{"compound": "VNiP", "space_group": "F-43m", "system": "+3.6% shear strain between [001] and [110]", "method": "SevenNet-l3i5 (machine-learned potential)", "elastic strain energy [meV per atom]": -0.600, "shearing stress (τ) [GPa]": -0.400}
{"compound": "rocksalt SnSe", "method": "SevenNet-l3i5 (machine-learned potential)", "atomic volume [Å^3/atom]": 27.8, "experiment": "volume = 27.27 Å³/atom (diffraction)"}